PET-OMAD-S (machine-learned potential) gives dolomite CaMgC2O6 (space group R-3) a vt (polycrystal) of 3.925 km s⁻¹ and a θD^el of 593.3 K. When it is measured, the transverse speed of sound is 4.16 km/s (dolomite) and the Debye temperature is 602.5 K (single crystal, 298 K, from elastic constants, Hill average from single-crystal elastic constants, ultrasonic pulse). PET-OMAD-S (machine-learned potential) gives Al4As3Sb (space group I-42m) (remark: without LO-TO splitting) a highest Γ-point phonon frequency of 361 cm⁻¹. WC gives InSnAu2 (space group P3m1) an average Fermi velocity of 10.02 10⁵ m/s. DFT-LDA predicts that ZrHfC2 (space group P-6m2) has an electronic DOS in a window of about ±0.2 eV centered on the Fermi energy of 0.137 states/eV per atom. DFT-LDA gives dimagnesium silicide (space group Fm-3m) a longitudinal sound velocity vl (polycrystalline) of 7.703 km s⁻¹, a vt (polycrystal) of 4.793 km s⁻¹ and a θD^el of 574.4 K. In experiments on Mg2Si (Fm-3m), the Debye temperature is 450 K. DFT (PBEsol) gives nickeline (NiAs) (space group P63/mmc) (-0.75% uniaxial strain along [0001]) a volume per atom of 14 Å3/atom. Measurements on unstrained NiAs (P63/mmc) find a volume of 14.07 Å³/atom (diffraction). DFT-LDA gives NaCl-type zirconium monoboride (at the lattice parameters of ZrC) an electronic DOS in a window of about ±0.2 eV centered on the Fermi energy of 0.511 states/eV per atom and an average Fermi velocity of 6.935 10⁵ m/s. PBE0@PBE gives SiC (space group P3m1) (-0.75% biaxial strain in the (0001) plane) a calculated smallest direct gap of 3.826 eV. As measured, unstrained SiC (3C, F-43m) has a smallest direct gap of 6.0 eV (298 K).